## InScRb2I4Br2 in P-1, No. 2
r2SCAN+D3(BJ)-ATM+SOC results
average volume per atom: 41.1 Å3/atom

## zirconium aluminum germanide (Zr4AlGe) in I422, No. 97
r2SCAN+SOC results
average volume per atom: 20.5 Å3/atom

## NaSrHgBi in F-43m
r²SCAN results
average volume per atom: 30.8 Å3/atom

## rubidium palladium hydride (Rb2PdH6) in Fm-3m, No. 225
r²SCAN results
average volume per atom: 17.2 Å3/atom

## silver zinc aluminum oxide (AgZn2AlO4) in I-42m, No. 121
SevenNet-l3i5+D3(BJ) (machine-learned potential) results
average volume per atom: 12.4 Å3/atom

## A15 IrNb3, +1% biaxial strain parallel to (001)
MACE-MPA-0 (machine-learned potential) results
average volume per atom: 17.6 Å3/atom
measured: unstrained IrNb3 (Pm-3n): volume 16.89 Å³/atom (diffraction)

## FePb intermetallic in Cmmm, No. 65
PBEsol results
average volume per atom: 19.1 Å3/atom

## tantalum tungsten vanadium carbide (TaWVC3) in R3, No. 146
PET-OMAD-S (machine-learned potential) results
average volume per atom: 10.2 Å3/atom

## InAuGeO4 in I-4, No. 82
PBEsol results
average volume per atom: 15.1 Å3/atom

## weberite-type TaLa3O7, -0.5% [100] uniaxial strain
PET-OMat-S (machine-learned potential) results
average volume per atom: 15.2 Å3/atom

## Tl2HSBr in P21/m, No. 11, -2% [100] uniaxial strain
PBEsol results
average volume per atom: 25.1 Å3/atom

## nickel copper carbide (Ni6Cu2C) in Fm-3m, No. 225
HSE06 results
average volume per atom: 10.3 Å3/atom

## indium gallium antimonide (InGa4Sb5) in I-4m2, No. 119
PBEsol results
average volume per atom: 29.7 Å3/atom

## scandium indium nitride (Sc2InN3) in Immm, No. 71, at a pressure of 5 GPa
BEEF-vdW results
average volume per atom: 11.8 Å3/atom

## VO2F in Imma, No. 74
HISS results
average volume per atom: 12.0 Å3/atom

## copper indium gallium sulfide (Cu2InGaS4) in I-4, No. 82, +0.75% [110] uniaxial strain
HSE06 results
average volume per atom: 20.3 Å3/atom

## AlGa3As3Sb in R3m, No. 160
LDA results
average volume per atom: 23.6 Å3/atom

## Cs2CdZn2O4 in C2/m
MACE-MPA-0+D3(BJ) (machine-learned potential) results
average volume per atom: 17.6 Å3/atom

## BaMg3La2 in P4/mmm
r²SCAN results
average volume per atom: 34.6 Å3/atom

## YLaRbKTeS3 in Pm, No. 6
r²SCAN results
average volume per atom: 31.0 Å3/atom

## sodium aluminum phosphide (Na3AlP2) in Ibam, No. 72
PBEsol results
average volume per atom: 22.2 Å3/atom
measured: volume 22.63 Å³/atom (diffraction)

## SnMoGe2 in Pmc21
r²SCAN results
average volume per atom: 20.5 Å3/atom

## calcium zinc chloride (CaZnCl4) in I41/a, No. 88
PBEsol results
average volume per atom: 22.7 Å3/atom

## molybdenum arsenide (Mo3As) in Pm-3n, No. 223
PBEsol results
average volume per atom: 14.8 Å3/atom